r²SCAN predicts that the (100) facet of Sc₂GaAs in Cmcm, orthorhombic has a r2SCAN E_ads(H₂, molecular) of -0.27 eV. HSE06 with spin-orbit coupling where it matters, at 300 K predicts that NbAsO₄ in Pnna, orthorhombic has a conduction-band DOS effective mass from HSE06 of 1.86 m₀. r²SCAN predicts that NaTbP2S6 in P-1 (remark: 4f moments left out) has a magnetic moment of 0.0 μB per atom. r²SCAN gives Ag₇Cd₄AuSi₄S₁₆ in I4̄, tetragonal a V/N of 22 Å3/atom. RPBE gives the (112) surface of LaNi2As2 in P4/nmm (remark: on (112), next to Ni) a dissociative adsorption barrier of gas-phase H₂ (RPBE) of 0.15 eV, a dissociation barrier of adsorbed H₂ (RPBE) of 0.25 eV and a RPBE transition-state energy for H₂ dissociation of 0.15 eV. r²SCAN predicts that pyrochlore gadolinium stannate has a compression modulus of 184 GPa. In experiments on it, the bulk modulus is 192.8 GPa (powder, ultrasonic resonance). r2SCAN+rVV10 predicts that the (111̄) facet of AgAlTeS in Cc, monoclinic has a surface energy γ of 0.5 J m⁻². r2SCAN, with the LDA for the positron predicts that LiNbO3-type zinc metastannate (vacancy: Zn) has a positron lifetime in the defect-free lattice of 148 ps and a positron fraction within 2 Å of the zinc vacancy V_Zn of 79 %. r²SCAN gives the (213̄1) facet of NdPt₃Al₂ in P6/mmm, hexagonal a surface energy γ of 1.6 J m⁻². r2SCAN+rVV10 gives CsSmCdSe₃ in Cmcm, orthorhombic a hydrogenic acceptor binding energy of 156.4 meV, an aB* of a hydrogen-like acceptor of 4.4 angstrom and a static dielectric constant for point-charge screening of 11.1. DD-r2SCANH with spin-orbit coupling gives RbMg(CO₃)F in P6̄2m, hexagonal a computed band gap of 9.6 eV. r²SCAN predicts that TaCd₈Zn₇Si₁₆P₃₂ in I4̄, tetragonal has a magnetic moment of 0.0 μB per atom. r2SCAN+rVV10 predicts that MoAl31Bi16P16 in C2 (remark: the magnetic order is undecided) has a maximum local magnetic moment of 1.90 μB, a μ0M of 0.02 T and an energy gain of the FM state over the most stable alternative spin configuration of 0.0 meV per magnetic atom. r2SCAN, against HSE06's band edges predicts that a substitutional Pd impurity at the Al site (Pd_{Al}) in ZnAlAsSe in R3m, rhombohedral has a defect donor level below the conduction band edge of 1.81 eV, an acceptor ionization energy of 1.20 eV and a distance of the deepest charge transition level from the closer band edge of 1.20 eV. r²SCAN gives PdCu₅Ga₂ in P4̄m2, tetragonal a computed band gap of 0.0 eV. r²SCAN gives Li₂ThN₂ in P3̄m1, trigonal a V/N of 13 Å3/atom. In the lab, Li2ThN2 (P-3) shows a volume of 13.11 Å³/atom (diffraction). band alignment in G0W0 (on r2SCAN's bands) predicts that the (101̄0) facet of LiAgSiF₆ in P3̄1c, trigonal has an IP (G0W0) of 8.83 eV and a G0W0 electron affinity of the most stable surface of 1.13 eV. HSE predicts that zinc ultraphosphate (ZnP₄O₁₁) in P1̄, triclinic has a computed band gap of 6.9 eV. r²SCAN predicts that an interstitial Cl atom (Clᵢ) in β-gadolinium dihydride has a binding energy for single-Cl insertion of 0.97 eV, an effective volume of one added chlorine atom of 17.3 Å³ and a net cell magnetic moment change ΔM for one added Cl atom of 0.00 μB. r²SCAN predicts that a dilute Sn solute in MoRu3 in P63/mmc has a tin heat of solution of 0.02 eV, a solution energy of Sn at the solubility limit of 0.22 eV and a Sn solute misfit volume ΔV of 6.0 Å³. r²SCAN predicts that the (210) facet of CsAu₃Ga₂ in Pnma, orthorhombic has a surface energy γ of 0.5 J m⁻². r2SCAN+rVV10 gives CrF3 in R-3c a V/N of 11 Å3/atom. r2SCAN+rVV10 predicts that Cs2KSbCl6 in Fm-3m has a mass per unit volume of 3.10 g/cm³, an energy relative to competing phases of 25 meV atom⁻¹ and a cohesive energy Ec of 3.16 eV per atom. r²SCAN gives Ni₈Pt in I4/mmm, tetragonal a maximum local magnetic moment of 0.87 μB, a μ0M of 0.76 T, a Fermi-level spin polarization magnitude of 76 % and an energy gain of the FM state over the most stable alternative spin configuration of 65 meV per magnetic atom. r2SCAN+U gives Mn2As2O7 in C2/m a magnetic moment of 0.0 μB per atom. r²SCAN gives the (011) facet of TiMo₃As₄ in Pm, monoclinic a r2SCAN E_ads(H₂O, molecular) of -0.97 eV. r2SCAN+D4 predicts that Nb3Se2 in P-3m1 has a magnetic moment of 0.0 μB per atom. r²SCAN gives the (110) facet of Sr₂Cu₉Al in Cmmm, orthorhombic (remark: on the SrCu side of (110), O next to Sr, H to Cu and Sr) a r2SCAN activation energy for dissociation of adsorbed H₂O of 0.05 eV and an ETS(H₂O dissociation, r²SCAN) of -0.829 eV. r²SCAN gives SrPdZn in Pnma a mass per unit volume of 6.46 g/cm³, an energy relative to competing phases of -11 meV atom⁻¹, a cohesive energy Ec of 3.02 eV per atom and a DOS(EF) of 0.37 per eV per atom. r²SCAN predicts that AgGaAl2 in R-3m has a rigidity modulus of 31 GPa and a Young modulus of 83 GPa. r²SCAN predicts that the (101̄1) facet of LiLaSb in P6̄m2, hexagonal has a r2SCAN E_ads(CH₄, molecular) of -0.14 eV. r²SCAN predicts that a dilute Rh solute in alpha-WB in I41/amd has an enthalpy of solution of Rh substituting for W of 0.45 eV, a solution energy of Rh on the W site at saturation of 0.98 eV and a change in supercell volume on replacing one tungsten atom with rhodium of -0.3 Å³.